{"compound": "Al3RhN", "space_group": "Pm-3m", "method": "GGA-PBEsol", "mean atomic volume [Å³/atom]": 12.2}
{"compound": "Cu₂La", "space_group": "P6/mmm", "method": "rSCAN", "mean atomic volume [Å³/atom]": 20.7, "experimental value": "volume 20.76 Å³/atom (diffraction)"}